r2SCAN predicts that orthorhombic palladium indium antimonide Pd2InSb (space group #51) (+2% isotropic strain within the (010) plane) has a density of states within about 0.2 eV of the Fermi energy of 0.466 states/eV per atom.

LDA predicts that orthorhombic tantalum niobium silicide Ta2NbSi6 (space group #21) (in the Ta2NbGe6 lattice) has a density of states within about 0.2 eV of the Fermi energy of 0.365 states/eV per atom.

PBEsol gives orthorhombic Cd3PBi (space group #67) (P = 2 GPa) an atomic volume of 24.8 Å3/atom.

rev-vdW-DF2 predicts that PbSe (space group Cmcm) (-1.2% uniaxial strain along [100]) has an atomic volume of 28.5 Å3/atom. Experiment gives unstrained PbSe (Fm-3m) a volume of 28.67 Å³/atom (298 K, diffraction).

rev-vdW-DF2 gives WVSe2Te2 (space group P-6m2) an E_form of -0.39 eV per atom.

AM05 gives GeTa4C4Sn (space group P3m1) a density of states within about 0.2 eV of the Fermi energy of 0.293 states/eV per atom.

PBE+D3(BJ) predicts that WMoTe4 (space group P21/m) (-1.6% biaxial strain in the (001) plane) has a length of lattice vector a of 6.200 Å, a lattice parameter b of 3.426 Å, a c-axis lattice parameter of 13.79 Å, a mass density of 8.976 g/cc, a mean nearest-neighbour distance of 2.733 Å and a shortest bond length from Mo to its first coordination sphere of 2.697 Å.

r2SCAN gives monoclinic tantalum vanadium sulfide TaVS5 (space group #11) an E_form of -0.75 eV per atom.

PBEsol predicts that tetragonal Ti2PdZn intermetallic (space group #123) has a length of lattice vector a of 3.189 Å, a c-axis lattice parameter of 5.945 Å, a mass density of 7.349 g/cc, a mean nearest-neighbour distance of 2.696 Å, a shortest bond length from Zn to its first coordination sphere of 2.691 Å and a distance from zinc to the furthest atom in its first coordination sphere of 3.189 Å.

LAK gives WTa3 (space group P4/mmm) an atomic volume of 18.2 Å3/atom.

AM05 gives trigonal magnesium cadmium tin oxide MgCd2SnO4 (space group #156) a density of states within about 0.2 eV of the Fermi energy of 0.083 states/eV per atom.

PBEsol+D3 predicts that orthorhombic MgGa2GeN4 (space group #25) has an E_form of -0.77 eV per atom.

LAK predicts that hexagonal zirconium tantalum nitride ZrTaN2 (space group #187) (P = 2 GPa) has a density of states within about 0.2 eV of the Fermi energy of 0.359 states/eV per atom and a mean carrier speed at the Fermi energy of 4.580 10⁵ m/s.

r2SCAN predicts that hcp Co (space group P63/mmc) (remark: doubtful) has a mean carrier speed at the Fermi energy of 3.596 10⁵ m/s.

PBE predicts that bcc lanthanum (P = 1 GPa) has an atomic volume of 37.9 Å3/atom. In experiments on La (Fm-3m) at ambient pressure, the volume is 37.30 Å³/atom (diffraction).

PBEsol gives wurtzite lithium fluoride (space group #186) (+2% isotropic strain within the (11-20) plane) a static ε_r of 4.5. In the lab, unstrained LiF (Fm-3m) shows a static permittivity of 8.5 (4.2 K).